## ordered Mg0.25Cd0.5Hg0.25Te (P-42m)
MACE-MPA-0 (machine-learned potential) results
volume: 36.4 Å³/atom

## ε-Ag3Sn (Pmmn), -1.5% uniaxial strain along [010]
DFT (r2SCAN) results
volume: 18.7 Å³/atom
experimental value: unstrained Ag3Sn (Pmmn): volume = 18.49 Å³/atom (diffraction)

## HfS6Ti2 (P-31m)
rVV10 results
lowest optical phonon at the zone centre (negative if imaginary): 44.66 cm⁻¹

## ordered K1.5Rb0.5AgBi (Pm)
DFT-PBEsol results
bulk modulus: 17 GPa

## BeBiCa2Sb (Cmc21)
DFT-PBEsol results
calculated band gap: 0.16 eV

## LaNbO8Zr2 (I-4)
DFT-PBEsol results
formation energy: -3.28 eV/atom

## AgAl4 (R-3m)
PBEsol+SOC results
density of states within about 0.2 eV of the Fermi level: 0.352 states/eV per atom

## Se2Ti3 (I4/mmm)
rVV10 results
remark: without LO-TO splitting
highest zone-center phonon: 312 cm-1

## MgCdTe2 (Pmn21)
HISS results
calculated band gap: 2.66 eV

## Cd2Fe3Si (R-3m)
SevenNet-0 (machine-learned potential) results
formation energy: 0.03 eV/atom

## SrPbSSe (P4/mmm)
DFT (r2SCAN) results
lattice constant a: 4.340 Å
lattice constant c: 6.094 Å
density: 5.870 g/cm³
mean distance to the nearest neighbour: 3.047 Å

## F2LaS2Sb (Pmn21), +1.5% biaxial strain in the (001) plane
DFT (r2SCAN) results
strain normal to the (001) plane: -1.746 %